Simulation summary

PET-OMat-S (machine-learned potential) run on Hf2ZrMo3N6 (P-62m) finished: volume = 11 Å3/atom
WC run on FeIr3Ga2 (P4/mmm), +2% biaxial strain in the (110) plane finished: theoretical energy gap = 0.0 eV
DFT (PBEsol) run on TiFeN (P4/nmm), FM configuration finished: volume = 10 Å3/atom
DFT (PBEsol) run on CaUSi4 (C2/c) finished: density of states within about 0.4 eV of the Fermi energy = 1.181 states/eV per atom, spin polarization near the Fermi level = 40.69 %, largest atomic spin magnetic moment = 1.832 μ_B, energy per atom referenced to the Pmma atomic arrangement = 19.08 meV/atom
DFT (PBEsol) run on Cs2Rb2KCuSb2 (R-3m), (10-10) in-plane biaxial strain of -2% finished: electron band mass = 0.19 m_0
DFT (PBEsol) run on Na2MgCuF6 (R3) finished: formation energy = -2.5 eV per atom
hybrid DFT (HSE06) run on InGaSb2 (P-4m2) finished: theoretical energy gap = 0.0 eV; vs observed: Ga0.5In0.5Sb (alloy, F-43m): band gap 0.43 eV
DFT (r2SCAN) run on Ti3SiB (Cmcm), at 4 gigapascals finished: density of states within about 0.2 eV of the Fermi energy = 0.629 states/eV per atom
HSEsol run on Sr4SbNBr2 (P21/m) finished: theoretical minimum direct band gap = 0.922 eV
MS0 run on Cu5Ge (C2/m) (remark: doubtful: it includes the strain energy of another functional's geometry) finished: formation energy = 0.0 eV per atom
DFT (r2SCAN) run on Ga4P3N (Pm-3m), in the Ga4As3N lattice finished: theoretical energy gap = 0.0 eV
B3LYP run on Lu2Si2O7 (Fd-3m) finished: theoretical minimum direct band gap = 7.499 eV; vs observed: Lu2Si2O7 (C2/m): optical gap 7.15 eV (10 K, exciton peak in synchrotron VUV luminescence excitation)
r²SCAN+rVV10 run on GeH3BCl5PPb (P21/m), at 1 GPa finished: electron band mass = 1.05 m_0
DFT (r2SCAN) run on Y3CoZn2 (P4/mmm) finished: spin polarization near the Fermi level = -6.46 %, largest atomic spin magnetic moment = 1.538 μ_B
DFT (r2SCAN) run on Nb2Co7 (C2/m), at 15 gigapascals (remark: doubtful) finished: density of states within about 0.2 eV of the Fermi energy = 0.954 states/eV per atom, spin polarization near the Fermi level = -39.75 %, largest atomic spin magnetic moment = 1.665 μ_B
DFT (PBEsol) run on LiHf3O6 (Cm), in the LiTi3O6 lattice finished: density of states within about 0.2 eV of the Fermi energy = 0.188 states/eV per atom
MACE-MPA-0 (machine-learned potential) run on RbSeO2F (P21/m), (001) in-plane biaxial strain of +0.8% finished: E(ε) − E(0) = 0.325 meV/atom, mean biaxial stress (tension positive) = 0.282 GPa
DFT (r2SCAN) run on ZnGeO3 (R32) finished: formation energy = -1.7 eV per atom
hybrid DFT (HSE06) run on Ir2Sn2SeS (Pc), +1.2% biaxial strain in the (010) plane finished: longest S bond length in the first coordination shell = 2.679 Å, out-of-plane strain normal to (010) = -0.654 %
hybrid DFT (HSE06) run on Cd3SeTe2 (I4/mmm), at 3 gigapascals finished: theoretical energy gap = 0.0 eV
SevenNet-0+D3(BJ) (machine-learned potential) run on CsPbSiO3F (P-6m2) finished: formation energy = -2.1 eV per atom
RS-DDH run on Cs2AlGaC4O12 (P-1), +2% uniaxial strain parallel to [100] finished: theoretical energy gap = 7.9 eV
MACE-MPA-0 (machine-learned potential) run on Nb4Mn4Ni4GaSi3 (P-43m) finished: minimum optical phonon frequency ω_min at the Γ point (imaginary modes negative) = 18.96 cm^-1
rev-vdW-DF2 run on ZnTe (Pnma) finished: volume = 29 Å3/atom; vs observed: ZnTe (F-43m): volume 28.22 Å³/atom (diffraction)
DFT-LDA run on Pt5Au (P-62m), in the Pt5Cu lattice finished: density of states within about 0.2 eV of the Fermi energy = 1.603 states/eV per atom
DFT (r2SCAN) run on W3Pd2 (I4/mmm), +1% biaxial strain in the (110) plane finished: a-axis lattice constant = 2.689 Å, c-axis length = 21.24 Å, ρ = 16.54 g cm⁻³, mean distance to the closest neighbouring atom = 2.689 Å, minimum distance from Pd to its nearest neighbors = 2.689 Å, longest Pd bond length in the first coordination shell = 2.868 Å
hybrid DFT (HSE06) run on MgCd4S3Te2 (R3m), +3% uniaxial strain parallel to [0001] finished: theoretical minimum direct band gap = 0.842 eV, E(ε) − E(0) = 4.952 meV/atom, longitudinal stress in uniaxial tension (+) or compression (−) = 1.967 GPa
DFT (r2SCAN) run on NaCrHfTe4 (Cm) (remark: doubtful: the gap is so narrow that the bands may be inverted) finished: directionally averaged hole effective mass (harmonic mean) = 0.384 m_0
hybrid DFT (HSE06) run on Mg3HgS4 (Pmm2) finished: theoretical minimum direct band gap = 2.896 eV
rVV10 run on C9H5N (P-1) finished: directionally averaged hole effective mass (harmonic mean) = 2.864 m_0
DFT (r2SCAN) run on LiCd2GaTe4 (I-42m) finished: minimum optical phonon frequency ω_min at the Γ point (imaginary modes negative) = 43.74 cm^-1
PET-OMAD-S (machine-learned potential) run on GaInBi2 (Ama2) finished: formation energy = 0.1 eV per atom